DFT results

[rev-vdW-DF2] alpha-stannous selenide (No. 62), -1.2% equibiaxial strain in (100): lattice constant a = 11.78 Å, lattice constant b = 4.158 Å, lattice constant c = 4.386 Å, density = 6.115 g/cm³, mean distance to the nearest neighbour = 2.780 Å, shortest distance from Sn to its first shell of neighbours = 2.780 Å [experimental value: SnSe (orthorhombic Pnma layered): a = 11.518, b = 4.162, c = 4.444 Å (295 K, Pnma setting, X-ray diffraction, on the paper's own axes); unstrained SnSe (orthorhombic distorted rock salt, Pnma): density = 6.18 g/cm³ (300 K)]
[MACE-MPA-0 (machine-learned potential)] AuAlS2 (C2/m): lowest optical phonon at the zone centre (negative if imaginary) = -36.45 cm⁻¹
[PBEsol] Ce2Ru3Pt3B4 (No. 191), -0.75% uniaxial deformation along [0001] (remark: doubtful): net moment = 0.1 μB per atom
[CHGNet 0.3.0 (machine-learned potential)] Li4CoZnIn2 (R3m), -1.6% biaxial strain in the (10-10) plane: energy relative to the unstrained cell = 1.283 meV/atom, mean in-plane stress, positive in tension = -0.829 GPa
[PBE] lithium bisulfide (No. 26): calculated band gap = 3.5 eV
[RPBE] lonsdaleite (carbon), -4.5% equibiaxial strain in (10-10): volume = 5 Å³ per atom [experimental value: unstrained C (P63/mmc): volume = 5.56 Å³/atom (diffraction)]
[PET-OMAD-S (machine-learned potential)] Ti2MoCN2 (No. 156): shear modulus (Hill average) = 141.1 GPa, Young's modulus (Hill average) = 360.2 GPa, elastic constant C11 = 452.6 GPa, elastic constant C12 = 153.2 GPa, elastic constant C13 = 199.1 GPa, elastic constant C33 = 409.8 GPa
[r²SCAN+rVV10] CuAl5 (No. 167), same cell size and shape as MoAl5: calculated band gap = 0.0 eV
[HSE06@PBE] Li2Ca2Mg2O5 (No. 164), same cell size and shape as Li2Sr2Mg2O5: calculated smallest direct gap = 5.186 eV
[r2SCAN] manganese monotelluride (No. 194), +1% equibiaxial strain in (11-20): largest spin moment on one atom = 4.024 μB [experimental value: MnTe (P63/mmc): ordered moment = 4.62 μB (for Mn, at 2 K, by neutron diffraction, on a single crystal)]
[MACE-MPA-0 (machine-learned potential)] LiAl3 (No. 139): elastic constant C44 = 23.61 GPa, Poisson's ratio (Hill average) = 0.310, longitudinal speed of sound in a polycrystal = 6.543 km/s, transverse speed of sound in a polycrystal = 3.433 km/s, elastic Debye temperature = 451.0 K
[PBE] indium monoantimonide (No. 216), same cell size and shape as GaSb: Poisson's ratio (Hill average) = 0.402, longitudinal speed of sound in a polycrystal = 4.165 km/s, transverse speed of sound in a polycrystal = 1.689 km/s, elastic Debye temperature = 182.1 K [experimental value: unstrained InSb (sphalerite, F-43m): Poisson's ratio = 0.27; unstrained InSb (zincblende, F-43m): Debye temperature = 203 K (300 K)]
[PET-OMat-S+D3(BJ) (machine-learned potential)] In2Ga4AlAs7 (No. 44) (remark: without LO-TO splitting): top optical phonon = 368 cm⁻¹
[PBEsol] SnGeTe2 (No. 166) (remark: doubtful: the gap is so narrow that the bands may be crossed or inverted): calculated smallest direct gap = 0.135 eV
[PBE+D3(BJ)] In2Ga2Se3Te (No. 156), -4.5% equibiaxial strain in (0001), other strain components zero: mean distance to the nearest neighbour = 2.557 Å, shortest distance from Ga to its first shell of neighbours = 2.479 Å, longest distance from Ga to its first shell of neighbours = 2.593 Å
[MACE-MPA-0 (machine-learned potential)] Ta10Ge3Si3 (Fmm2): volume = 16 Å³ per atom
[GFN1-xTB (tight binding)] CaF2-type cobalt disilicide (remark: without LO-TO splitting): top optical phonon = 337 cm⁻¹
[GW (G0W0@PBE)] Zn3SSeTe (No. 156), -1.5% equibiaxial strain in (0001): calculated band gap = 0.9 eV
[PET-OMat-S (machine-learned potential)] CsCl-type VRu (remark: without LO-TO splitting): top optical phonon = 95 cm⁻¹
[vdW-DF-cx] wurtzite CuI (P63mc) (remark: doubtful: it includes the strain energy of another functional's geometry): energy relative to the zinc blende structure = 2.67 meV/atom
[PBEsol] In5Au2Sb7 (R3m): density = 6.634 g/cm³, mean distance to the nearest neighbour = 2.755 Å, lattice constant a = 4.550 Å, lattice constant c = 76.25 Å, mean distance from the Au site to its 4 nearest neighbours = 2.676 Å
[PBE] Hf3GeO8 (No. 115): volume = 11 Å³ per atom
[r2SCAN] HfTi3Si4 (P21/m), P21/m order with 30% unlike pairs: energy of formation = -0.8 eV per atom
[PBEsol] NaAgO (F-43m) (remark: without LO-TO splitting): top optical phonon = 244 cm⁻¹